Simulation summary

Crystal & Space group & System & Method & Volume [Å³ per atom] & experiment \\
\hline
α-PbO2-type GeO2 & - & - & rigid-ion Morse (force field) & 9.3 & GeO2 (P42/mnm): volume 9.26 Å³/atom (diffraction) \\
monoclinic BiSBr & P2_1/m & (100) biaxial strain, ε = -0.8% & r2SCAN+D3(BJ) & 30.3 & unstrained BiSBr (Pnma): volume 26.00 Å³/atom (diffraction) \\
orthorhombic NbPt2 & Immm & - & rMS-RPBEl & 15.6 & volume 15.60 Å³/atom (diffraction) \\
Rb2MoCl4Br2 & I4/mmm & - & DFT-HSE06 & 31.7 & - \\